Calculated properties

Crystal; Space group; Case; Functional; Remark; Result; experiment
Cd5ZnSTe5; Pmm2; -; r2SCAN meta-GGA; -; electron effective mass 0.10 m_e; -
LuNiZn4; F-43m; at the lattice parameters of LuRuZn4; r2SCAN meta-GGA; -; "mean distance to the nearest neighbour 2.641 Å; mean distance from the Ni site to its 16 nearest neighbours 2.974 Å"; -
Sb2S2Se; I41md; -; HSE06 hybrid DFT; -; calculated smallest direct gap 2.379 eV; Sb2S2Se (alloy, Pnma): band gap = 1.42 eV (film, optical transmission)
Co3AgPd2Sb6; R-3; -; HSE06 hybrid DFT; doubtful: it includes the strain energy of another functional's geometry; formation energy -0.13 eV/atom; -
BaSr4Ca4; I4/mmm; -; GGA-PBEsol; -; calculated band gap 0.00 eV; -
Rb3CoH6; Fm-3m; -; HSE06 hybrid DFT; -; formation energy -0.24 eV/atom; -
AuCo5Sn6; P-3m1; -; r2SCAN meta-GGA; -; "density of states within about 0.4 eV of the Fermi level 0.550 states/eV per atom; spin polarisation near the Fermi level -23.64 %; largest spin moment on one atom 1.249 μB"; -
MnZrO3; R3c; -0.75% (0001) biaxial strain; r2SCAN meta-GGA; -; "largest spin moment on one atom 4.455 μB; energy relative to the unstrained cell 1.316 meV/atom; mean in-plane stress, positive in tension -2.261 GPa"; -
NiAl4; I4/m; +1.2% (001) biaxial strain; GGA-PBEsol; -; volume 14.5 Å³/atom; -
Ni2AuAgIn2; Amm2; -; r2SCAN meta-GGA; -; "lattice constant a 4.372 Å; lattice constant b 5.644 Å; lattice constant c 8.865 Å; density 9.896 g/cm³; mean distance to the nearest neighbour 2.593 Å"; -
VNi2S6; C2/m; -; r²SCAN+rVV10; -; "density of states within about 0.2 eV of the Fermi level 0.409 states/eV per atom; spin polarisation near the Fermi level 75.08 %; largest spin moment on one atom 1.139 μB"; -
Hg3Zn3Se4Te2; P3m1; +3% (0001) biaxial strain; r2SCAN meta-GGA; -; strain normal to the (0001) plane -2.183 %; -
silver difluoride; Immm; +4.5% (010) biaxial strain; r²SCAN+D3(BJ); -; volume 14.0 Å³/atom; unstrained AgF2 (Pbca): volume = 13.80 Å³/atom (diffraction)
Pd2CuAl; P4/mmm; -; r2SCAN meta-GGA; -; "density of states within about 0.2 eV of the Fermi level 0.188 states/eV per atom; mean Fermi velocity 7.003 10⁵ m/s"; -
V3Mo2; R-3m; uniaxial strain ∥ [11-20]: +3%; GGA-PBEsol; -; volume 13.9 Å³/atom; -
SbP5; Cm; -1.5% (001) biaxial strain; DFT-LDA; -; density of states within about 0.2 eV of the Fermi level 0.130 states/eV per atom; -